First-principles data

LDA run on NiAg7 (space group Fm-3m, #225) finished: enthalpy of formation = 0.1 eV atom⁻¹
LC-ωPBE run on MgCu2HfTe4 (space group I-42m, #121), -3% (001) biaxial strain finished: calculated Eg = 6.0 eV
HSE run on MgHfZnGa (space group Pmmm, #47) finished: min. optical phonon freq. at Γ (imag. as negative) = 121.1 1/cm
OFR2 run on Ti3ReAu2 (space group P4/mmm, #123) finished: net magnetization = 0.2 μB per atom
HSE run on ZnSnP2 (space group P-4m2), +0.8% biaxial strain in the (001) plane finished: calculated Eg = 1.3 eV; vs measured: unstrained ZnSnP2 (I-42d): band gap = 1.69 eV (295 K, band-to-band photoluminescence)
r²SCAN run on MgCd3Te4 (space group P-4m2, #115), same cell size and shape as MgZn3Te4 (remark: without LO-TO splitting) finished: maximum zone-center phonon frequency (no LO-TO splitting) = 319 1/cm
GGA-PBEsol run on monoclinic ZrO2 (space group P21/c), -3.6% uniaxial strain along [010] finished: calculated lowest direct band-gap energy E_dir = 3.930 eV; vs measured: unstrained ZrO2 (monoclinic, P21/c): smallest direct gap = 5.3 eV (electron energy loss spectroscopy)
r²SCAN run on MgZrNi4 (space group F-43m, #216) finished: enthalpy of formation = -0.4 eV atom⁻¹
r²SCAN run on Ba2BiNbO6 (space group C2/m) (remark: doubtful) finished: directionally averaged hole effective mass (harmonic mean) = 0.390 m₀
LDA run on Hg8S5Te3 (space group P3m1, #156) (remark: doubtful: it includes the strain energy of another functional's geometry) finished: enthalpy of formation = -0.2 eV atom⁻¹
r²SCAN run on Cu6GaGe (space group P-6m2, #187), same cell size and shape as Cu6SnGe finished: average distance from each atom to its closest neighbor = 2.612 Å, ⟨d⟩ from the Ga site to its 12 NNs = 2.662 Å
r²SCAN run on ScInN2 (space group R3m, #160) finished: min. optical phonon freq. at Γ (imag. as negative) = 68.80 1/cm